Simulation summary

YIn3O6 [Pc] / r²SCAN / formation energy from the elements -2.3 eV/atom
Sn2PbSiGe4 [Pm] / PET-MAD-S 1.6 (machine-learned potential) / formation energy from the elements 0.1 eV/atom
HfPtGe2 [Pmn21] / PW91 (remark: doubtful: it includes the strain energy of another functional's geometry) / formation energy from the elements -0.5 eV/atom
LuGaO3 [C2/m] / r²SCAN / formation energy from the elements -3.0 eV/atom
Ni3Sn2Sb2 [C2/m] / PBE (remark: doubtful: it includes the strain energy of another functional's geometry) / formation energy from the elements -0.1 eV/atom
ordered Ga1.5Al0.5O3 [Cm] / r²SCAN+D4 / formation energy from the elements -2.4 eV/atom
beta-Si3N4 [P63/m] / PBEsol / formation energy from the elements -1.2 eV/atom [expt.: formation enthalpy = -828 kJ/mol (powder, 298.15 K, fluorine combustion calorimetry)]
GaS [R3m] / PBE+D3(BJ) / formation energy from the elements -0.7 eV/atom [expt.: GaS (P63/mmc): formation enthalpy = -209.2 kJ/mol (298.15 K)]
C40 TaSi2 [P6222] / revTPSS (remark: doubtful: it includes the strain energy of another functional's geometry) / formation energy from the elements -0.6 eV/atom [expt.: formation enthalpy = -28 kcal/mol, or -0.405 eV/atom (C40)]
Ca3Zn6As3BiP2 [P31m] / PBE / formation energy from the elements -0.6 eV/atom
Al6PN2As3 [P31m] / r²SCAN / formation energy from the elements -0.7 eV/atom
CaMg [Cmmm] / PBE / formation energy from the elements -0.1 eV/atom
Pb3SiGe2Cl18 [R32] / PBE (remark: doubtful: it includes the strain energy of another functional's geometry) / formation energy from the elements -1.0 eV/atom
zinc-blende AlAs / PBE / formation energy from the elements -0.5 eV/atom [expt.: formation enthalpy = -116.3 kJ/mol (298.15 K)]
Sn2Si2Ge3C [R3m] / PBE / formation energy from the elements 0.3 eV/atom
ScGaS3 [P3m1], ultrathin sheet, 1L / LDA / formation energy from the elements -1.4 eV/atom
CoPdSi2 [P21] / PBE / formation energy from the elements -0.4 eV/atom
Fe4Mn2CoPt [P4/mmm] / r²SCAN / formation energy from the elements -0.1 eV/atom
Fe3Co5Pt2 [P4/mmm] / PBE / formation energy from the elements -0.1 eV/atom
ordered Ta0.5Nb1.5O5 [Pm] / r²SCAN+D3(BJ) (remark: doubtful: it includes the strain energy of another functional's geometry) / formation energy from the elements -2.9 eV/atom
AgMgZn [Cmcm] / LDA / formation energy from the elements 0.0 eV/atom
SiAsPO7 [P2_1] / MACE-MPA-0 (machine-learned potential) / formation energy from the elements -2.0 eV/atom
Hf2ZrSe6 [C2/m], ultrathin sheet, 1L / vdW-DF-C09 / formation energy from the elements -1.3 eV/atom
ordered Al0.75Ga0.25N [Pm-3m] / MACE-MPA-0 (machine-learned potential) / formation energy from the elements -0.9 eV/atom
BaAg2S2 [P-3m1] / PBE (remark: doubtful: it includes the strain energy of another functional's geometry) / formation energy from the elements -0.9 eV/atom
LaLuTaNbO8 [P2] / PBEsol / formation energy from the elements -3.3 eV/atom
ScInGeSiO7 [P1] / r²SCAN (remark: doubtful: it includes the strain energy of another functional's geometry) / formation energy from the elements -2.6 eV/atom
Ga4PBi2Sb [I-42m] / PBEsol / formation energy from the elements -0.1 eV/atom
ZrWMo2Se2Te6 [Pm] / rev-vdW-DF2 / formation energy from the elements -0.4 eV/atom
BN [P-6m2] / LDA / formation energy from the elements -1.6 eV/atom [expt.: BN (hexagonal, P63/mmc): formation enthalpy = -59.97 kcal/mol (298 K, fluorine combustion calorimetry)]
ZnSnO3 [C2/m] / PBE+rVV10L (remark: doubtful: it includes the strain energy of another functional's geometry) / formation energy from the elements -1.6 eV/atom
LiF [Fm-3m] / PBE+D3(BJ) (remark: doubtful: it includes the strain energy of another functional's geometry) / formation energy from the elements -3.0 eV/atom [expt.: formation enthalpy = -616.9 kJ/mol (298 K, NIST-JANAF thermochemical tables)]